When CaFeSi2O6 in C2/c is calculated with PBE+U, the calculated gap between filled and empty levels is 2.677 eV. When Li4AlTaO6 in #38 is calculated with GGA-PBEsol, the hole mass (harmonic mean over directions) is 1.971 m_e, the shear modulus (Hill average) is 46.07 GPa and the Young's modulus (Hill average) is 117.5 GPa. When the Bi_Ti defect in cubic strontium titanium oxide in #221 (1/8 substitution) is calculated with HSE06, the calculated gap between filled and empty levels is 0.000 eV. We ran PBE0@PBE on the (010) face of orthorhombic LISe (4.3 Å thick film) and found that its calculated smallest direct gap is 3.900 eV. Measurements on bulk LiInSe2 (Pna21) find a band gap of 2.83 eV (298 K). When the Pb_In defect in Ti2Fe4InAs in #166 (1/4 substitution) is calculated with GGA-PBE, the substitution energy is 1.21 eV. When the As_Si defect (next to 4 Co) in Co3NiSi8 in #47 (1/16 substitution) is calculated with r²SCAN, the density of states within about 0.4 eV of the Fermi level is 0.223 states/eV per atom. When the (001) face of diamond cubic elemental silicon (H-terminated 15.0 Å slab) is calculated with LAK, the ionization energy is 5.21 eV. We ran MEAM (force field) on the (110) face of body-centered cubic wolfram (8.9 Å thick film) and found that its surface energy is 3.38 J/m2. Experimentally, W (Im-3m) has a mean surface energy of 2.9 J/m² (crystal-vapour). We ran LDA on a sheet of 2H-WTe2 in P63/mmc (1 layer) and found that its calculated smallest direct gap is 1.205 eV. When the neutral V_Sn defect (10-fold site) in Pt2Sn3 in #194 (in the platinum-rich limit, using a cell of 30 atoms) is calculated with MACE-MPA-0 (machine-learned potential), the formation energy is 0.38 eV. We ran MACE-MPA-0+D3(BJ) (machine-learned potential) on Hf2TiSnO8 in #3 and found that its transverse speed of sound in a polycrystal is 2.620 km/s and its elastic Debye temperature is 370.6 K. When ordered CoTa2.5Nb0.5S6 in #150 is calculated with RPBE (remark: doubtful: it includes the strain energy of another functional's geometry), the formation energy is -0.85 eV/atom. When the (0001) surface of 4H-Ge in P63/mmc (13.3 Å film, hydrogen-capped) is calculated with GGA-PBEsol, the ionization energy is 4.25 eV. When the (10-10) surface of PtTe2 in P-3m1 (14.0 Å film) is calculated with GGA-PBE (remark: doubtful: it includes the strain energy of another functional's geometry), the surface energy is 0.47 J/m2. When NiAs-type ferrous selenide is calculated with CHGNet 0.3.0 (machine-learned potential), the volume is 16.0 Å³/atom. In the lab, it shows a volume of 17.06 Å³/atom (diffraction). When NiW in #123 is calculated with r²SCAN, the density of states within about 0.2 eV of the Fermi level is 0.862 states/eV per atom. When BiCuSeO in #129 is calculated with HSE06, the calculated band gap is 1.28 eV. Experiment gives it a band gap of 0.84 eV (tetragonal ZrSiCuAs-type, powder, UV-Vis-NIR diffuse reflectance). When the (110) face of PdIn in #221 (13.8 Å thick film) is calculated with GGA-PBEsol, the calculated band gap is 0.00 eV. When bulk PdIn (B2, Pm-3m) is measured, the band gap is 0 eV (a metal, no gap). When a two-dimensional crystal of MoSSe in #186 (2L) is calculated with PBE+D3(BJ) (remark: doubtful), the mean electron effective mass is 0.69 m_e. We ran GGA-PBE on ordered Si0.5Sn0.375Ge0.125 in #221 and found that its density of states within about 0.4 eV of the Fermi level is 0.609 states/eV per atom and its highest zone-centre vibration of the computed cell is 243.5 cm⁻¹. We ran r²SCAN on rock-salt ZrC in Fm-3m and found that its volume is 13.1 Å³/atom. In the lab, it shows a volume of 12.98 Å³/atom (298 K, diffraction). When TiMoGe2Si2 in #22 is calculated with r²SCAN, the density of states within about 0.2 eV of the Fermi level is 0.425 states/eV per atom. We ran PBE0 on the F_O defect (site 1 of 10) in Ta3VO10 in #6 (10% F substitution) (remark: doubtful) and found that its calculated widest gap near the Fermi level is 2.083 eV. We ran MACE-MPA-0 (machine-learned potential) on Ga3Al3As5Sb in #156 and found that its bulk modulus is 67 GPa. When the (010) surface of In2AlAs2Sb in Imm2 (6.5 Å film) is calculated with PBE+D3 (remark: doubtful: it includes the strain energy of another functional's geometry), the surface energy is 0.72 J/m2. When L12 AgPd3 is calculated with MACE-MPA-0 (machine-learned potential), the transverse speed of sound in a polycrystal is 1.971 km/s and the elastic Debye temperature is 261.8 K. When the Au_Zn defect in Cu2ZnGeTe4 in #121 (1/4 substitution) is calculated with r²SCAN, the calculated gap between filled and empty levels is 0.000 eV. When the (001) face of tungsten digermanide (WGe2) in #139 (4.1 Å thick film) is calculated with revPBE, the work function is 4.44 eV. We ran PET-MAD-S 1.6 (machine-learned potential) on Mg3Al2S6 in Pnnm and found that its shear modulus (Hill average) is 26.38 GPa, its Young's modulus (Hill average) is 67.89 GPa, its highest zone-centre vibration of the computed cell is 530.3 cm⁻¹, its Poisson's ratio (Hill average) is 0.287, its longitudinal speed of sound in a polycrystal is 6.107 km/s and its transverse speed of sound in a polycrystal is 3.339 km/s. When ScHfZr2N in Cmc21 is calculated with GGA-PBE, the volume is 19.1 Å³/atom. We ran rSCAN on Y2AsBr3 in #123 and found that its calculated band gap is 0.00 eV. When As substituting for Si in fluorite-type CoSi2 in Fm-3m (1 in 16) is calculated with GGA-PBEsol, the density of states within about 0.4 eV of the Fermi level is 0.301 states/eV per atom.